compound  symmetry  case  lab value  method  V/N [Å^3/atom]
orthorhombic perovskite LaGaO₃  -  -  volume = 11.74 Å³/atom (diffraction)  SevenNet-0 (machine-learned potential)  12.2
Cs₃BrI₂  P4/mmm, tetragonal  -  -  DFT (LDA)  40.9
SnSiGe₂  Pmm2, orthorhombic  under biaxial strain of -1% in the (010) plane  -  DFT (r2SCAN)  24.6
AlCu  Pm3̄m, cubic  at 8 GPa  AlCu (C2/m) at ambient pressure: volume = 14.03 Å³/atom (diffraction)  DFT (r2SCAN)  12.2